DFT results

At the PET-OMat-S (machine-learned potential) level, MnTe (P63/mmc) (at 4 GPa) (remark: doubtful: it relaxed to a cell whose proportions differ from the given one's by over 8%) shows an atomic volume of 21 Å^3/atom. Experiment gives MnTe (Fm-3m) at ambient pressure a volume of 26.73 Å³/atom (diffraction).
At the rSCAN level, rock-salt ZrN (Fm-3m) shows an atomic volume of 12 Å^3/atom. Experiment gives it a volume of 11.99 Å³/atom (diffraction).
According to DFT (PBEsol), W4Mo3 (#42) has an atomic volume of 16 Å^3/atom.
At the DFT (LDA) level, ferrous selenide (FeSe) (#129) (remark: doubtful) shows an atomic volume of 17 Å^3/atom. Experimentally, FeSe (P4/nmm) has a volume of 19.66 Å³/atom (295 K, diffraction).
At the DFT (PBEsol) level, NiGeC (F-43m) shows an atomic volume of 12 Å^3/atom.
At the DFT (PBE) level, Y3Mn4Si4 (#71) shows an atomic volume of 17 Å^3/atom.
According to GFN1-xTB (tight binding), anatase titania (+1% biaxial strain in the (110) plane) has an atomic volume of 10 Å^3/atom. In experiments on unstrained TiO2 (I41/amd), the volume is 11.35 Å³/atom (298 K, diffraction).
At the DFT (PBEsol) level, VNbO4 (Imm2) shows an atomic volume of 18 Å^3/atom.
At the DFT (PBE) level, Ta3MnRu4C2 (#127) shows an atomic volume of 13 Å^3/atom.
At the PET-OMat-S (machine-learned potential) level, zinc blende cuprous iodide shows an atomic volume of 28 Å^3/atom. As measured, CuI (F-43m) has a volume of 29.08 Å³/atom (diffraction).
At the SevenNet-0 (machine-learned potential) level, Y3ScSi6N8O6 (Cm) (+1% uniaxial strain along [100]) shows an atomic volume of 12 Å^3/atom.
At the DFT (LDA) level, In4B3P7 (#8) shows an atomic volume of 18 Å^3/atom.
According to SevenNet-0 (machine-learned potential), bismuth orthoniobate (BiNbO4) (#115) has an atomic volume of 13 Å^3/atom. When BiNbO4 (P-1) is measured, the volume is 13.55 Å³/atom (diffraction).
At the DFT (r2SCAN) level, titanium orthosilicate (TiSiO4) (#12) (+1.5% uniaxial strain along [010]) shows an atomic volume of 10 Å^3/atom.
At the DFT (PBE) level, TiNiSi2 (P4/mmm) (+0.8% uniaxial strain along [001]) shows an atomic volume of 13 Å^3/atom.
According to DFT (LDA), 1T-hafnium disulphide (-3% biaxial strain in the (0001) plane) has an atomic volume of 20 Å^3/atom.
According to DFT (PBE), Cs4TiGeCl12 (#166) has an atomic volume of 33 Å^3/atom.
According to PET-MAD-S 1.6 (machine-learned potential), NbTaMo2 (#225) has an atomic volume of 17 Å^3/atom.
According to MACE-MPA-0 (machine-learned potential), SrCaRu2O6 (P4/mmm) (at 4 GPa) has an atomic volume of 12 Å^3/atom.
At the SCAN level, IrMn (#123) shows an atomic volume of 13 Å^3/atom. In the lab, IrMn (P4/mmm) shows a volume of 13.53 Å³/atom (diffraction).
According to DFT (PBEsol), HfSi3CGe3 (#25) (-1% biaxial strain in the (100) plane) has an atomic volume of 19 Å^3/atom.
According to DFT (LDA), WNb (Cmmm) has an atomic volume of 16 Å^3/atom.
At the GFN1-xTB (tight binding) level, fcc iridium shows an atomic volume of 15 Å^3/atom. Measurements on it find a volume of 14.15 Å³/atom (diffraction).
According to DFT (PBE), scandium orthoaluminate (ScAlO3) (#15) (at 12 GPa) has an atomic volume of 9 Å^3/atom. Measurements on ScAlO3 (Pnma) at ambient pressure find a volume of 9.30 Å³/atom (293 K, diffraction).
At the DFT (PBEsol) level, WTa2N3 (#187) shows an atomic volume of 10 Å^3/atom.
At the SevenNet-l3i5 (machine-learned potential) level, Ge13Si (R3m) (-3% biaxial strain in the (10-10) plane) shows an atomic volume of 23 Å^3/atom.
According to PET-OMat-S (machine-learned potential), WMoO5 (#107) has an atomic volume of 19 Å^3/atom.
At the GFN1-xTB (tight binding) level, TiSi5C6 (#156) shows an atomic volume of 11 Å^3/atom.
At the GFN1-xTB (tight binding) level, Al2AsP (#115) (-1.5% uniaxial strain along [110]) shows an atomic volume of 21 Å^3/atom.
At the DFT (PBE) level, FeNi2Hg3 (#227) shows an atomic volume of 17 Å^3/atom.
According to DFT (r2SCAN), anatase-type stannic oxide (#141) has an atomic volume of 14 Å^3/atom. As measured, SnO2 (P42/mnm) has a volume of 11.92 Å³/atom (diffraction).
At the DFT (PBEsol) level, ZrPtGe2 (#31) (+3.6% biaxial strain in the (010) plane) shows an atomic volume of 18 Å^3/atom.